Computed values

At the DFT-r2SCAN level, Mg2SSe (I-4m2) shows a calculated largest gap near E<sub>F</sub> of 3.351 eV and a calculated energy separation between the highest filled and lowest empty states of 3.351 eV.

At the DFT-PBE level, a (110) film of CoFe (about 10 Å thick, with Al for the outermost Fe) shows a net magnetization of 1.4 μB/atom.

According to PBE+D3(BJ), HfTaSe4 (C2/m) has an enthalpy of formation of -1.0 eV atom⁻¹.

In the lab, LiGaS2 (Pna21) shows a volume of 20.01 Å³/atom (diffraction). According to PET-OMat-S (machine-learned potential), orthorhombic lithium thiogallate has a mean atomic volume of 21 Å³/atom.

At the DFT-PBE level, Sr2TiNbO6 (I4/m) shows an enthalpy of formation of -3.0 eV atom⁻¹.

According to DFT-r2SCAN, a Hf-for-La substitution (Hf<sub>La</sub>) in lanthanum hexaboride (LaB<sub>6</sub>) (Pm-3m, No. 221) (sublattice concentration 1/4) has a D(E) averaged from about 0.4 eV below to about 0.4 eV above E<sub>F</sub> of 0.131 states/eV per atom.

According to DFT-PBE, a neutral P interstitial (P<sub>i</sub>) in ordered AlP<sub>0.5</sub>As<sub>0.5</sub> (R3m, No. 160) (28-atom supercell under +1.2% (0001) biaxial strain ({111} of the parent cubic lattice)) has a total spin moment m<sub>s</sub> of the cell of 1 μ_B and a largest local spin magnetic moment μ<sub>spin</sub> of 0.129 μ_B.

According to DFT-PBEsol, an In-for-Ga substitution (In<sub>Ga</sub>) (next to 6 Ga, 2 Hf and 4 Ti) in ordered Hf<sub>0.5</sub>Ti<sub>0.5</sub>Ga<sub>2</sub> (I-4m2, No. 119) (sublattice concentration 1/16) has a cell length a of 3.976 Å, a c-axis length of 24.79 Å, an average of the 12 shortest interatomic distances from the doping site of 2.875 Å and a relative change in volume per atom of 1.814 %.

According to DFT (LDA), TiWAlC (P-3m1) has a D(E) averaged from about 0.4 eV below to about 0.4 eV above E<sub>F</sub> of 0.369 states/eV per atom.

According to optB88-vdW, the (11-20) facet of Zn<sub>2</sub>SrAs<sub>2</sub> (P-3m1, No. 164) (film 8.5 angstroms in thickness) has a conduction band minimum below the vacuum level of 3.0 eV.

According to DFT-PBEsol, the (11-20) facet of Sn<sub>2</sub>Ag<sub>2</sub>Co (P-6m2, No. 187) (film 8.8 angstroms in thickness) has an E<sub>vac</sub> − E<sub>F</sub> of 4.5 eV.

At the DFT-r2SCAN level, a Ga-for-Cd substitution (Ga<sub>Cd</sub>) (next to 4 S) in ordered CdS<sub>0.5</sub>Se<sub>0.5</sub> (P3m1, No. 156) (Ga doping level: 25%) shows a cell length a of 4.287 Å, a c-axis length of 13.31 Å, an average of the 4 shortest interatomic distances from the doping site of 2.486 Å and a relative change in volume per atom of -2.514 %.

According to PBE+D3(BJ), AlIn<sub>2</sub>PSb<sub>2</sub> (Cm, No. 8) has an electron band mass of 0.04 m_e.

At the PBE+D3(BJ) level, a freestanding sheet of ordered Sb<sub>2</sub>Se<sub>1.5</sub>Te<sub>1.5</sub> (Pm, No. 6) (1L) (remark: doubtful) shows a VBM depth below vacuum of 4.8 eV.

According to revTPSS, CoMnP (P-62m, No. 189) (remark: doubtful: it includes the strain energy of another functional's geometry) has an enthalpy of formation of -0.7 eV atom⁻¹.

At the DFT-PBEsol level, lautite (CuAsS) shows a D(E) averaged from about 0.4 eV below to about 0.4 eV above E<sub>F</sub> of 0.109 states/eV per atom.

According to DFT-PBE, the (11-20) facet of AlInSc<sub>2</sub>N<sub>4</sub> (P3m1, No. 156) (film 3.5 angstroms in thickness) has a surface energy per unit area of 1.3 J/m^2.

At the HSE06@PBE level, the (010) facet of ordered Sn<sub>0.5</sub>Si<sub>0.5</sub>O<sub>2</sub> (Cmmm, No. 65) (film 13.0 angstroms in thickness) shows a calculated lowest direct band-gap energy E<sub>dir</sub> of 3.155 eV.

According to DFT-PBEsol, a neutral Ni monovacancy (V<sub>Ni</sub>) in NiNa<sub>2</sub>O<sub>2</sub> (Immm, No. 71) (supercell size: 35 atoms) has a total spin moment m<sub>s</sub> of the cell of 2 μ_B and a largest local spin magnetic moment μ<sub>spin</sub> of 0.338 μ_B.

At the r2SCAN+rVV10 level, HfWS<sub>2</sub>Te<sub>2</sub> (P-6m2, No. 187) shows a D(E) averaged from about 0.4 eV below to about 0.4 eV above E<sub>F</sub> of 0.394 states/eV per atom.

At the BLYP+D4 level, a neutral Al antisite on the As site (Al<sub>As</sub>) (site 2 of 3) in ordered AlAs<sub>0.5</sub>Sb<sub>0.5</sub> (P3m1, No. 156) (supercell size: 48 atoms) shows a calculated largest gap near E<sub>F</sub> of 0.256 eV and a calculated energy separation between the highest filled and lowest empty states of 0.000 eV.

At the PET-OMat-S (machine-learned potential) level, CeFeNiSi (Cmcm) shows a mean atomic volume of 16 Å³/atom.

At the rev-vdW-DF2 level, ordered W<sub>0.5</sub>Mo<sub>0.5</sub>O<sub>3</sub> (Pm, No. 6) shows a cell length a of 3.842 Å, a length of lattice vector b of 3.740 Å and a c-axis length of 7.290 Å.

According to DFT-PBEsol, AlB<sub>3</sub>Sb<sub>2</sub>As<sub>2</sub> (Cmm2, No. 35) has a mean atomic volume of 18 Å³/atom.